crystal, space group, case, method, remark, result, measured
Ir₃Pt, I4/mmm, "(100)-oriented surface, film thickness 7.7 Å", r2SCAN meta-GGA, -, calculated band gap 0.00 eV, -
AgTeSe4, P2/c, "(110) surface, 11.9 Å film", HSE06 hybrid DFT, -, calculated band gap 0.00 eV, -
U₂Fe₂Sn, P4/mbm, -, DFT (PBEsol), -, calculated band gap 0.00 eV, -
inverse Heusler Fe₂CoSi, F4̄3m, "Rh on the Co site, 1/8 substitution", HSE03, -, maximum atom-resolved spin moment 3.094 μB, -
CaScPt₂Al, I4̄m2, "neutral H interstitial defect, relative to the pure elements, supercell of 25 atoms", MACE-MPA-0 (machine-learned potential), -, energy of formation -0.12 eV, -
Cr₅Ge₃C, P6₃/mcm, -, optB88-vdW, -, electronic density of states near the Fermi level (within about 0.4 eV) 0.962 states/eV per atom; spin polarization near EF -1.21 %; maximum atom-resolved spin moment 0.710 μB, -
cubic trivanadium silicide, -, "Be on the Si site, 1/8 substitution", rev-vdW-DF2, -, electronic density of states near the Fermi level (within about 0.4 eV) 1.311 states/eV per atom, -
K₂PbSn₂Se₄, C2/m, -, r2SCAN meta-GGA, -, me* 0.29 m0, -
Ga₂AlN₂P, P3m1, "neutral vacant Ga site (next to 1 N), relative to the pure elements, supercell of 24 atoms", WC, doubtful: it includes the strain energy of another functional's geometry, energy of formation 0.67 eV, -
CaCdNb₄O₁₂, C2/m, -, r2SCAN meta-GGA, doubtful, harmonic mean of the directional hole effective masses 1.851 m0, -
U₂SbN₂, I4/mmm, "(101)-oriented surface, film thickness 10.9 Å", r2SCAN meta-GGA, -, magnetic moment per atom 0.61 μ_B/atom, -
SnGe₃SeTe₃, R3m, "neutral vacant Ge site (site 3 of 3), periodic cell with 32 atoms", r2SCAN meta-GGA, -, average nearest-neighbor outward relaxation at the defect site 0.014 Å; max. displacement of host atoms 0.546 Å, -
aluminum antimonide, Cm, "(010)-oriented surface, film thickness 9.6 Å", TM, -, electronic density of states near the Fermi level (within about 0.2 eV) 0.215 states/eV per atom, -
Ca₂ZrPt₃Ge₄, P4̄m2, "As on the Ge site (site 2 of 3), 12.5% As doping", r2SCAN meta-GGA, -, lattice constant a 4.240 Å; unit-cell edge length c 11.02 Å; mean dopant–neighbour distance over the 4 closest atoms 2.527 Å; ΔV_atom/V_atom 0.688 %, -
In₄Ga₃P₆As, R3m, "Ge on the P site (site 1 of 6), 1/18 substitution", PET-OMat-S+D3(BJ) (machine-learned potential), -, energy of substitution 0.96 eV, -
KFeMo2O8, P-3m1, -, HSE06 hybrid DFT, -, magnetic moment per atom 0.42 μ_B/atom, -
M-yttrium tantalate, C2/c, "(110)-oriented surface, film thickness 14.2 Å", HSEsol, -, calculated band gap 5.35 eV, bulk YTaO4 (C2/c): band gap 5.0 eV (transmittance)
Hf₄Ta₄MnRu₇, P4̄3m, -, r2SCAN meta-GGA, -, mean atomic volume 16.0 Å^3/atom, -
ordered Ge₁.₅Si₁.₅N₄, Cc, "neutral vacant N site (site 6 of 8), periodic cell with 28 atoms", r2SCAN meta-GGA, -, average nearest-neighbor outward relaxation at the defect site -0.070 Å; max. displacement of host atoms 0.214 Å, -
PtCu2Al, P4/mmm, "neutral Pt-on-Cu antisite, 32-atom cell", r2SCAN meta-GGA, -, average nearest-neighbor outward relaxation at the defect site 0.031 Å; max. displacement of host atoms 0.101 Å, -
Ti₂NbZn, P4/mmm, "vanadium on the Nb site, 1/8 substitution", r2SCAN meta-GGA, -, electronic density of states near the Fermi level (within about 0.4 eV) 0.977 states/eV per atom, -
Ca₂Ag, P6̄2m, -, HSE06 hybrid DFT, doubtful: it includes the strain energy of another functional's geometry, formation energy -0.20 eV per atom, -
NiSe₂V₂O₁₀, P1̄, "neutral interstitial Ni, periodic cell with 30 atoms", SCAN+rVV10, "doubtful: the moment doesn't fit the electron count, so bands are partly filled on this k-mesh", net spin magnetization integrated over the cell 6.23 μB; maximum atom-resolved spin moment 1.661 μB, -
silicon monotelluride, C2, -, rVV10, -, lattice constant a 8.826 Å; unit-cell edge length b 4.133 Å; unit-cell edge length c 7.294 Å; density ρ 4.142 g/cm^3; mean distance to the closest neighbouring atom 2.488 Å; average distance from Si to its 4 nearest neighbors 2.489 Å, -